Sr2Ta2O7 (C2/m, #12)
functional: PBEsol
hole mass (harmonic mean over directions): 1.661 m_e
shear modulus (Hill average): 25.71 GPa
Young's modulus (Hill average): 70.35 GPa
Poisson's ratio (Hill average): 0.368
longitudinal speed of sound in a polycrystal: 4.703 km/s

Ti2VPd3Ge3 (Amm2)
functional: r2SCAN
remark: not the ground state; doubtful
volume: 15.2 Å³ per atom

TaZrTi2N4 (Pmm2, #25)
functional: PBEsol
formation energy: -1.67 eV per atom

ordered Cs0.5K0.5AuF4 (Imm2, #44)
functional: HISS+SOC
volume: 18.4 Å³ per atom

Mg2IrSi2 (P4/mbm, #127)
functional: LDA
remark: doubtful: it includes the strain energy of another functional's geometry
formation energy: -0.48 eV per atom

Ruddlesden-Popper Ba2SnO4 (I4/mmm), +1% uniaxial strain along [001]
functional: QSGW
calculated band gap: 5.63 eV

ordered PbS0.5Se0.25Te0.25 (P4mm, #99), uniaxial strain ε = +3% along [100]
functional: PBEsol
volume: 28.8 Å³ per atom

Zr3SeS2H3Cl3 (Cm, #8)
functional: rVV10
volume: 17.7 Å³ per atom

rock-salt GaTe (Fm-3m)
functional: MS2
volume: 24.1 Å³ per atom
experiment: GaTe (C2/m): volume 29.94 Å³/atom (diffraction)

rock-salt SrO, uniaxial strain ε = +1.5% along [001]
functional: mBEEF
volume: 17.7 Å³ per atom
experiment: unstrained SrO (Fm-3m): volume 17.01 Å³/atom (diffraction)

Ba2LaTaO6 (R-3, #148), (0001) biaxial strain, ε = -3%
functional: HSEsol
calculated smallest direct gap: 5.180 eV

La2NiGa (Amm2)
functional: r2SCAN
density of states within about 0.2 eV of the Fermi level: 0.955 states/eV per atom
mean Fermi velocity: 2.863 10⁵ m/s

Ba4BiAs3O10 (P1, #1)
functional: r2SCAN
electron effective mass: 1.18 electron masses

Ir3Ni2 (C2/m, #12)
functional: PET-OMat-S (machine-learned potential)
volume: 13.1 Å³ per atom

Ni6Ga4AlIn (I4/mmm, #139)
functional: MACE-MPA-0 (machine-learned potential)
volume: 12.9 Å³ per atom

YAlGe (P-6m2, #187)
functional: r2SCAN
remark: doubtful
Drude plasma energy (in the basal plane): 2.296 eV
resistivity times mean free path, ρλ (along c): 47.65 10⁻¹⁶ Ω m²

Ga4B2As3Sb3 (P3m1)
functional: r2SCAN
formation energy: 0.10 eV per atom

MgSn2S2Se (Immm, #71), lattice fixed to that of MgPb2S2Se
functional: HSE06
calculated smallest direct gap: 1.267 eV

thortveitite-type Sc2Ge2O7 (C2/m)
functional: LDA
calculated smallest direct gap: 4.454 eV

SrRu2O6 (P-31m, #162)
functional: PBEsol+DMFT
calculated band gap: 0.00 eV
experiment: band gap 0.4 eV (single crystal, 10 K, Ru L3 RIXS)

MgRuIrSn (F-43m, #216)
functional: PET-OMat-S (machine-learned potential)
bulk modulus: 171 GPa

MgS2 (Pa-3), -1% biaxial strain in the (001) plane
functional: PBEsol
lowest optical phonon at the zone centre (negative if imaginary): 112.2 cm⁻¹
mean lattice thermal conductivity at 300 K: 10.24 W/(m K)
mean lattice thermal conductivity at 300 K with a single isotope of each element: 10.44 W/(m K)

Y2Ir2Ag (Immm, #71)
functional: r2SCAN
phonon-limited resistivity at 300 K: 28.1 μΩ cm

ordered In0.375Ga0.625Se0.625S0.375 (P3m1, #156), (0001) biaxial strain, ε = +1.5%
functional: rVV10
lowest optical phonon at the zone centre (negative if imaginary): 13.67 cm⁻¹

SrMg4Sc (F-43m, #216), +2.4% strain along [110], no Poisson relaxation
functional: r2SCAN
density of states within about 0.2 eV of the Fermi level: 0.759 states/eV per atom
energy relative to the unstrained cell: 3.415 meV/atom
uniaxial stress, positive in tension: 1.562 GPa

LaPt5P (P4/mmm, #123)
functional: LDA
density of states within about 0.2 eV of the Fermi level: 0.356 states/eV per atom

Rb2Ag2ThS4 (C2/m, #12)
functional: PBEsol
formation energy: -1.21 eV per atom

TiAl3 (Pmmm)
functional: SG4
density of states within about 0.2 eV of the Fermi level: 0.543 states/eV per atom
Drude plasma energy (mean over directions): 4.029 eV
resistivity times mean free path, ρλ (mean over directions): 14.80 10⁻¹⁶ Ω m²

CaLaZnNbO6 (P1, #1)
functional: HSE06
remark: doubtful
hole mass (harmonic mean over directions): 0.716 m_e

ZrO2 (R-3m, #166)
functional: HSE06+D3(BJ)
calculated band gap: 5.66 eV
experiment: ZrO2 (phase not stated): band gap 5.6 eV

YRhS (F-43m, #216)
functional: PBEsol
longitudinal speed of sound in a polycrystal: 4.841 km/s
transverse speed of sound in a polycrystal: 2.040 km/s
elastic Debye temperature: 258.1 K

InO (I4/mmm, #139), under 4 GPa
functional: WC
volume: 17.4 Å³ per atom